NiAs-type NbS (P63/mmc, no. 194)
functional: r2SCAN meta-GGA
near-Fermi-level density of states (DOS, window half-width ≈ 0.2 eV): 0.650 states/eV per atom
mean carrier speed at the Fermi energy: 5.362 10⁵ m/s

Ca2CdZnSe2S2 (C2, no. 5)
functional: HSE06 hybrid DFT
remark: without LO-TO splitting
maximum zone-center phonon frequency (no LO-TO splitting): 279 cm⁻¹

Sc2MnAuC (P4/mmm), at 4 GPa
functional: r2SCAN meta-GGA
remark: not the ground state; without LO-TO splitting
maximum zone-center phonon frequency (no LO-TO splitting): 672 cm⁻¹

antiperovskite Cr3PtN
functional: optB88-vdW
remark: not the ground state; doubtful; without LO-TO splitting
maximum zone-center phonon frequency (no LO-TO splitting): 654 cm⁻¹

Mg3Zn3S2Se4 (Cm, no. 8), -1% uniaxial strain along [010]
functional: r2SCAN meta-GGA
theoretical minimum direct band gap: 2.537 eV

K4IBrCl2F4 (Amm2, no. 38), -4.5% biaxial strain in the (001) plane, other dimensions held
functional: r2SCAN meta-GGA
theoretical minimum direct band gap: 2.263 eV

B4P2AsSb (R3m, no. 160)
functional: optB88-vdW
remark: doubtful: it includes the strain energy of another functional's geometry
ΔE_f: -0.02 eV/atom

Y2LuF3Br6 (C2/m, no. 12)
functional: SevenNet-l3i5+D3(BJ) (machine-learned potential)
polycrystalline shear modulus in the Voigt-Reuss-Hill approximation: 12.22 GPa
polycrystalline Young's modulus (Hill): 29.79 GPa
highest Gamma-point phonon wavenumber of the calculated cell: 459.2 cm⁻¹
ΔE_mix vs. Immm YFBr2 and Immm LuFBr2: -0.475 meV atom⁻¹
VRH Poisson's ratio: 0.219

Nb3Rh intermetallic (Pm-3n, no. 223)
functional: r2SCAN+SOC
volume per atom: 17.1 Å³ per atom
measured: volume 16.73 Å³/atom (diffraction)

RbPbBr3 (Pnma)
functional: r2SCAN+rVV10
theoretical band-gap energy: 3.17 eV

double half-Heusler Ti2Ni2InSb
functional: WC
ΔE_f: -0.45 eV/atom

Hf2ZrIn9 intermetallic (Fmmm, no. 69)
functional: PET-OMat-S (machine-learned potential)
polycrystalline shear modulus in the Voigt-Reuss-Hill approximation: 35.93 GPa
polycrystalline Young's modulus (Hill): 91.22 GPa
highest Gamma-point phonon wavenumber of the calculated cell: 173.0 cm⁻¹
ΔE_mix vs. I4/mmm ZrIn3 and I4/mmm HfIn3: 1.857 meV atom⁻¹
VRH Poisson's ratio: 0.270
v_L (polycrystal): 3.555 km/s

zirconium palladium oxide ZrPd2O6 (P-31m, no. 162)
functional: SevenNet-l3i5 (machine-learned potential)
ΔE_f: -1.27 eV/atom

In2Al2P3As (Amm2, no. 38), on the lattice of In2Al2P3Sb
functional: r2SCAN meta-GGA
nearest-neighbor distance averaged over all atoms: 2.490 Å
mean As-site bond distance (CN = 4): 2.572 Å

BaGa2Sn3 intermetallic (P6/mmm, no. 191)
functional: optB88-vdW
theoretical band-gap energy: 0.00 eV

RuIr4 intermetallic (R-3m, no. 166)
functional: PBEsol+DMFT
theoretical band-gap energy: 0.00 eV

NaBaYWO6 (F-43m)
functional: HSE06 hybrid DFT
ΔE_f: -2.79 eV/atom

hafnium zirconium selenide HfZr4Se10 (P-3m1, no. 164), +3% uniaxial strain along [11-20]
functional: HSE06 hybrid DFT
theoretical minimum direct band gap: 1.557 eV

NbSn2PtSe8 (P2/m)
functional: rVV10
ΔE_f: -0.38 eV/atom

RbCsMgBrCl3 (I4mm, no. 107)
functional: PET-OMAD-S (machine-learned potential)
lowest Γ-point phonon frequency excluding acoustic modes (imaginary reported as negative): 46.41 cm⁻¹

lutetium indium sulfide Lu3InS6 (R3, no. 146)
functional: HSE06 hybrid DFT
theoretical minimum direct band gap: 3.136 eV

Ga5P3Sb2 (R3m, no. 160)
functional: HSE06 hybrid DFT
volume per atom: 23.6 Å³ per atom

reidite (ZrSiO4) (I41/a), +2.4% biaxial strain in the (001) plane, other dimensions held
functional: HSE06+BSE
lowest direct exciton binding energy: 0.793 eV
photon energy of the first optically allowed exciton resonance: 5.033 eV
real part of the complex refractive index at 589 nm with excitonic effects: 2.136
measured: unstrained ZrSiO4 (phase not stated): refractive index 1.96 (mean index)

VTiCN (P4/nmm, no. 129)
functional: HSE06 hybrid DFT
remark: doubtful: it includes the strain energy of another functional's geometry
ΔE_f: -1.19 eV/atom

CaO (P63/mmc), +1.5% biaxial strain in the (0001) plane
functional: DFT-LDA
low-frequency dielectric constant: 13.8
measured: unstrained CaO (phase not stated): static permittivity 11.8 (granules)

Al3N2P (P3m1)
functional: BEEF-vdW
lowest Γ-point phonon frequency excluding acoustic modes (imaginary reported as negative): 123.0 cm⁻¹

In2PSb (P3m1)
functional: PET-MAD-S 1.6 (machine-learned potential)
volume per atom: 30.1 Å³ per atom

ZrSi3C4 (P-4m2)
functional: GFN1-xTB (tight binding)
electron band mass: 0.83 mₑ

hafnium zirconium molybdenum nitride HfZr3Mo4N4 (I4mm, no. 107)
functional: DFT (PBEsol)
ΔE_f: -1.26 eV/atom

Sc3ZnAl2 intermetallic (P4/mmm, no. 123), +3% biaxial strain in the (110) plane
functional: SCAN+rVV10
near-Fermi-level density of states (DOS, window half-width ≈ 0.2 eV): 0.527 states/eV per atom
energy relative to the unstrained structure: 15.70 meV atom⁻¹
⟨σ_∥⟩ (tension positive): 4.954 GPa

CsKCd2Cl4Br2 (I4/mmm)
functional: HSE06 hybrid DFT
electron band mass: 0.24 mₑ

Hg2Cd4SeTe5 (P3m1, no. 156)
functional: r2SCAN meta-GGA
theoretical minimum direct band gap: 0.334 eV